Sn<sub>3</sub>GeO<sub>8</sub> in C2/m, (010) biaxial strain, ε = +4.5% by DFT-LDA => calculated band gap 0.40 eV
GeSi5 in Imm2, at 2 GPa by DFT (PBEsol) => longest distance from Ge to its first shell of neighbours 2.383 Å, change in volume -2.105 %
InBAsP in Pmn2<sub>1</sub>, (001) biaxial strain, ε = -2.4% by DFT (PBEsol) => volume 18.1 Å³ per atom
Ir by AM05 => elastic constant C44 292.8 GPa, Poisson's ratio (Hill average) 0.237, longitudinal speed of sound in a polycrystal 5.644 km/s, transverse speed of sound in a polycrystal 3.312 km/s, elastic Debye temperature 454.1 K [experimental value: C44 270 GPa (0 K), Poisson's ratio 0.26 (fcc, 293 K), longitudinal speed of sound 5.38 km/s (298 K), transverse speed of sound 3050 m/s (fcc), Debye temperature 425 K (A1)]
B2 AlRh in Pm-3m, at 2.5 gigapascals by DFT (PBEsol) => lattice constant a 2.961 Å, density 8.309 g/cm³, mean distance to the nearest neighbour 2.564 Å, shortest distance from Rh to its first shell of neighbours 2.564 Å, longest distance from Rh to its first shell of neighbours 2.564 Å, change in volume -1.131 % [experimental value: AlRh (CsCl type, Pm-3m) at ambient pressure: a = 2.99 Å; AlRh (Pm-3m) at ambient pressure: density 8.1 g/cm³ (X-ray)]
WPtS<sub>4</sub> (tungsten platinum sulfide), isolated sheet by DFT (PBEsol) => calculated band gap 0.00 eV
Se<sub>3</sub>As<sub>2</sub>S<sub>11</sub> in P-1 by PBE+D3 (remark: doubtful) => mean electron effective mass 0.52 electron masses
PbCdTe<sub>2</sub> (lead cadmium telluride) in Cm by DFT (PBEsol) => mean distance from the Te site to its first shell of neighbours 2.933 Å